Calculated properties

compound; system; method; mean atomic volume [A^3/atom]; expt.
fluorite-type strontium fluoride; -1.6% equibiaxial strain in (001); DFT-LDA; 15.0; unstrained SrF2 (Fm-3m): volume = 15.54 Å³/atom (diffraction)